Crystal  Symmetry  Case  experiment  Method  Remark  Result
monoclinic CdZn5SSe5  Cm, monoclinic  +1.2% shear strain between [001] and [010]  -  PET-OMAD-S (machine-learned potential)  -  strain-induced change in total energy 0.244 meV per atom; shear stress component 0.278 GPa
monoclinic Ba2HgBiSb  P2_1/m, monoclinic  -  -  DFT (PBEsol)  -  cell volume per atom 37.3 Å^3/atom
tetragonal Ba2Sc2O5  P4/mmm, tetragonal  -  -  DFT (r2SCAN)  -  cell volume per atom 15.7 Å^3/atom
hexagonal Ti6Si2P  P-62m, hexagonal  -  -  hybrid DFT (HSE06)  -  electronic DOS in a window of about ±0.2 eV centered on the Fermi energy 0.280 states/eV per atom
SrCoSi  P4/nmm  -  -  DFT (PBEsol)  -  electronic DOS in a window of about ±0.2 eV centered on the Fermi energy 0.559 states/eV per atom; G_Hill 30.19 GPa; VRH-averaged elastic modulus E 72.52 GPa; elastic stiffness coefficient c11 126.7 GPa; elastic stiffness coefficient c12 29.22 GPa; elastic stiffness coefficient c13 21.04 GPa
D022 VNi3  -  -  volume 11.14 Å³/atom (diffraction)  DFT (PBEsol)  -  cell volume per atom 10.8 Å^3/atom
tetragonal Cu2MgSiS4  I-42m, tetragonal  -  Cu2MgSiS4 (orthorhombic, Pmn21): band gap 3.2 eV  hybrid DFT (HSE06)  -  calculated bandgap energy 3.00 eV
B2 FeV  -  -  -  DFT (r2SCAN)  doubtful; without LO-TO splitting  highest-frequency Γ mode without LO–TO splitting 197 1/cm
orthorhombic TaIr2Cu  Immm, orthorhombic  -  -  GAM  -  electronic DOS in a window of about ±0.4 eV centered on the Fermi energy 0.569 states/eV per atom
tetragonal CuScSe2  I-42d, tetragonal  -  -  PET-OMat-S (machine-learned potential)  without LO-TO splitting  highest-frequency Γ mode without LO–TO splitting 273 1/cm
tetragonal Nb4N5  I4/m, tetragonal  +1.5% uniaxial strain along [100]  -  hybrid DFT (HSE06)  -  calculated bandgap energy 0.00 eV
monoclinic Be4Si3CN8  C2, monoclinic  -3.6% uniaxial strain along [001], other dimensions held  -  DFT (r2SCAN)  -  lowest Γ-point phonon frequency excluding acoustic modes (imaginary reported as negative) 194.3 1/cm; mean high-frequency relative permittivity 4.272; orientationally averaged refractive index in the long-wavelength limit 2.067
tetragonal ZrTi2CuN  P4/mmm, tetragonal  -  -  PET-OMAD-S (machine-learned potential)  -  lowest Γ-point phonon frequency excluding acoustic modes (imaginary reported as negative) 107.8 1/cm
cubic Mo6AlGe  Pm-3, cubic  -  -  DFT (PBEsol)  -  transverse elastic wave velocity in the polycrystal 3.734 km s⁻¹; Debye temperature from elastic constants 504.4 K
monoclinic Sc2NbSiO7  Cm, monoclinic  on the lattice of Sc2NbVO7  -  DFT (r2SCAN)  -  average distance from each atom to its closest neighbor 1.829 Å; mean distance d_avg of the 5 nearest atoms from the Si site 1.858 Å
GaAl3N3As  Pm  -  -  r2SCAN+D3(BJ)  -  electronic DOS in a window of about ±0.4 eV centered on the Fermi energy 0.042 states/eV per atom
trigonal HgMg3S2Te2  P3m1, trigonal  -  -  DFT (PBEsol)  -  bulk modulus B_0 44 GPa
orthorhombic TaMoAs2  Imm2, orthorhombic  -2% biaxial strain in the (100) plane  -  DFT (r2SCAN)  -  λ_ep 0.317; mean free path of electrons at 300 K 7.937 nm
trigonal Al8P4As3Sb  P3m1, trigonal  -1.5% uniaxial strain along [11-20]  -  SevenNet-0 (machine-learned potential)  -  strain-induced change in total energy 1.396 meV per atom; σ (uniaxial, tension positive) -1.297 GPa
rhombohedral RbSnAs  R3m, rhombohedral  -  -  DFT (PBEsol)  -  electron effective mass m* 0.07 m_0
cubic MgIr2In  Fm-3m, cubic  -  -  PET-OMAD-S (machine-learned potential)  -  polycrystalline longitudinal sound velocity 4.512 km s⁻¹; transverse elastic wave velocity in the polycrystal 2.421 km s⁻¹; Debye temperature from elastic constants 321.9 K
tetragonal BaSrSn  P4/nmm, tetragonal  -  -  DFT (r2SCAN)  -  E_f -0.75 eV per atom
hexagonal Hf4ZnInN2  P-6m2, hexagonal  -  -  DFT (r2SCAN)  -  E_f -1.09 eV per atom
trigonal Zn6Se5O  P31m, trigonal  -  -  hybrid DFT (HSE06)  -  electron effective mass m* 0.15 m_0
monoclinic RbLiCdO2  C2/m, monoclinic  +2% biaxial strain in the (001) plane  -  hybrid DFT (HSE06)  -  calculated smallest valence-to-conduction band gap at the same k-point 2.622 eV
rhombohedral MgTe  R3m, rhombohedral  at 0.5 GPa  -  DFT (r2SCAN)  without LO-TO splitting  highest-frequency Γ mode without LO–TO splitting 276 1/cm
V3B4  Immm  on the lattice of Mo3B4  -  hybrid DFT (HSE06)  -  lowest Γ-point phonon frequency excluding acoustic modes (imaginary reported as negative) 195.6 1/cm
rhombohedral SrAlInSnO6  R3, rhombohedral  +2% biaxial strain in the (11-20) plane, other dimensions held  -  DFT (r2SCAN)  -  lowest Γ-point phonon frequency excluding acoustic modes (imaginary reported as negative) 91.98 1/cm; mean high-frequency relative permittivity 3.198; orientationally averaged refractive index in the long-wavelength limit 1.788
fergusonite LuTaO4  C2/c, monoclinic  -1.5% uniaxial strain along [001]  -  DFT (r2SCAN)  -  strain-induced change in total energy 2.468 meV per atom; σ (uniaxial, tension positive) -4.452 GPa
orthorhombic Ga3PAsSb  Imm2, orthorhombic  -  -  DFT (PBEsol)  -  G_Hill 40.25 GPa; VRH-averaged elastic modulus E 100.5 GPa; polycrystalline Poisson's ratio ν (Hill average) 0.248; empirical Vickers hardness estimate 6.077 GPa; polycrystalline longitudinal sound velocity 4.842 km s⁻¹
trigonal BaV2PdO8  P-3, trigonal  -1% biaxial strain in the (11-20) plane  -  DFT (PBEsol)  -  low-frequency dielectric constant 12.3
ZrCu2Si2  I4/mmm  -  -  OFR2  -  electronic DOS in a window of about ±0.2 eV centered on the Fermi energy 0.259 states/eV per atom